DFT results

Crystal & Symmetry & System & Theory & Remark & Conduction band minimum below the vacuum level [eV] & observed \\
\hline
LiBeAs & P63mc & (11-20) surface, 3.8 Å film & r2SCAN+D4 & - & 2.60 & - \\
K2CN2 & C2/m & (100) surface, 8.1 Å film & HSE & - & 1.09 & - \\
MgFeF4 & C2/c & (001) surface, 7.1 Å film & HSE & - & 2.70 & - \\
(1 0 0)-oriented Hg$_{3}$STe$_{2}$ surface & #119 & 4.5 Å thin film & N12-SX & - & 3.69 & - \\
(1 0 0)-oriented Ag$_{2}$SiSe$_{3}$ surface & #36 & 12.0 Å thin film & LDA & - & 4.56 & - \\
AlLiP$_{2}$S$_{6}$ & - & point defect Se$_\text{P}$ in a sheet, 1/8 substitution & r²SCAN & doubtful & 4.94 & - \\
Bi$_{2}$Sb$_{2}$STe$_{5}$ & - & 2D form & r²SCAN & - & 4.41 & - \\
InSbO$_{3}$ & #148 & 2D form, 3-layer & MS0 & - & 2.25 & - \\
Pb2Sn2S3Te & P-1 & (100) surface, 20.7 Å film & r2SCAN+rVV10 & doubtful: the cells may differ in a second way, such as a distortion that only some of them made, so their differences needn't come from the stated change & 4.35 & - \\
(1 1 0)-oriented Fe$_{5}$O$_{8}$ surface & #12 & 4.8 Å thin film & r2SCAN+rVV10 & - & 5.67 & - \\
(11$\bar{2}$0)-oriented PbTe surface & #194 & 13.5 Å thin film & LDA & - & 3.99 & PbTe (Fm-3m): electron affinity 4.6 eV (photoemission) \\
C3NH5Br & P-1 & sheet, 1 layer & rVV10 & - & 3.19 & - \\
Mg2HgZnS4 & I-42m & (100) surface, 11.3 Å film & WC & - & 3.32 & - \\
(10$\bar{1}$0)-oriented BiInSe$_{2}$ surface & #166 & 11.0 Å thin film & GGA-PBEsol & - & 4.13 & - \\
(0 1 0)-oriented AlAuS$_{2}$ surface & #13 & 14.1 Å thin film & HSE03 & - & 3.58 & - \\
BeZn3Se4 & R3m & (11-20) surface, 3.9 Å film & GGA-PBEsol & - & 3.19 & - \\